HfZr₂PtAu₂Al₃ (space group Amm2)
functional: rSCAN
power reflection coefficient at 589 nm: 51.47 %
refractive index n (λ = 589 nm): 3.578
imaginary part of the refractive index at 589 nm: 2.921
refractive index n (λ = 193 nm): 1.930
imaginary part of the refractive index at 193 nm: 2.128

In₃PAs₂ (space group Immm)
functional: r2SCAN-L
calculated band gap: 0.00 eV
experiment: In3PAs2 (alloy, F-43m): band gap 0.7 eV (0 K, transmission edge and photoluminescence)

AuZrPO₅ (space group C2/c)
functional: r2SCAN
remark: doubtful
orientationally averaged effective hole mass (harmonic average): 3.104 mₑ

TmCuGe (space group P6₃mc), +2.4% uniaxial strain along [11-20]
functional: SevenNet-0 (machine-learned potential)
ΔE vs. the undeformed cell: 3.005 meV/atom
σ_uniaxial (tensile > 0): 2.184 GPa

Au₄MnSe₄ (space group I4̄2m), on the lattice of Au4MnTe4
functional: HSE06
calculated band gap: 0.00 eV

Ta₃NbCo₈Ga₄ (space group Pm3̄m), spins alternating (001) planes
functional: PBEsol
theoretical density: 11.48 g/cm3
average nearest-neighbour interatomic distance: 2.558 angstrom

Rh2CoGe (space group I4/mmm)
functional: PET-OMat-S (machine-learned potential)
minimum optical phonon frequency ω_min at the Γ point (imaginary modes negative): 105.3 cm^-1

Bi₂Sb₂Se₃Te₃ (space group R3m)
functional: HSE06
calculated band gap: 0.52 eV

AlAsO₄ (aluminium arsenate) (space group P1)
functional: SCAN
remark: doubtful: it includes the strain energy of another functional's geometry
heat of formation: -2.05 eV atom⁻¹
experiment: AlAsO4 (P3121): formation enthalpy -1431.1 kJ/mol, or -2.4721 eV/atom (298.15 K)

C₁₄H₈Fe₂N₆O₄S₄ (space group P1̄), at 8 GPa
functional: r2SCAN+SOC
calculated band gap: 1.36 eV

ScNbO₄ (scandium niobate) (space group Cmmm), -1.6% uniaxial strain along [100]
functional: r2SCAN
me*: 0.90 mₑ

KTlO (space group C2/m), -1.2% uniaxial strain along [010]
functional: PBEsol
static k value: 10.2

In3BAs4 (space group R-3m), at 6 GPa
functional: LDA
density of states within about 0.2 eV of the Fermi energy: 0.415 states/eV per atom

Ba₄AlInSn₂P₂ (space group Pm)
functional: PET-OMAD-S (machine-learned potential)
remark: without LO-TO splitting
ω_max(Γ): 422 cm^-1

InMo (space group P4/nmm)
functional: WC
calculated band gap: 0.00 eV

Sn₅SSe₅Te₄ (space group P3m1)
functional: r2SCAN+D3(BJ)
cell volume per atom: 28.4 Å^3/atom